According to DFT-LDA, ordered MgS₀.₂Te₀.₈ (R3m, rhombohedral) has a calculated bandgap of 1.85 eV. According to DFT (PBE), LiCs₂SbBr₆ (Amm2, orthorhombic) has a ΔE_f of -1.37 eV per atom. According to revPBE, Bi3Fe3S8 (R-3m) has a magnetic moment of 0.91 μB/atom. At the GW (G0W0 from PBE) level, PbNaI₃ (Pm-3m, cubic) shows a calculated lowest direct band-gap energy E_dir of 2.087 eV. Measurements on InP (F-43m) find a shear modulus of 34.3 GPa (isotropic average of measured elastic constants), a Young's modulus of 89 GPa, a C11 of 100 GPa, a C12 of 56.1 GPa (298 K) and a C44 of 45.6 GPa. According to DFT-LDA, cubic indium(III) phosphide (F-43m, cubic) has a Voigt–Reuss–Hill shear modulus of 33.91 GPa, an aggregate Young's modulus Y (VRH) of 87.73 GPa, a stiffness matrix element C11 of 100.3 GPa, a stiffness matrix element C12 of 56.11 GPa and a stiffness matrix element C44 of 45.15 GPa. According to DFT (PBEsol), AlGa₂InSe₆ (R3, rhombohedral) has a ρ_calc of 5.686 g/cm³, a mean nearest-neighbour distance of 2.545 angstrom, a cell parameter a of 6.571 angstrom, a cell parameter along the c axis of 17.69 angstrom and a Se-site bond length averaged over the 4 nearest neighbours of 2.630 angstrom. Experiment gives unstrained Y2O3 (Ia-3) a volume of 14.81 Å³/atom (diffraction). At the PET-OMAD-S (machine-learned potential) level, yttrium(III) oxide (Y₂O₃) (R-3c, rhombohedral) (biaxial ε_∥ = -0.75%, (0001) plane) shows a cell volume per atom of 14.1 Å³/atom. At the r2SCAN meta-GGA level, H2InFeSe4 (Pm) shows a near-Fermi-level density of states (DOS, window half-width ≈ 0.4 eV) of 0.336 states/eV per atom.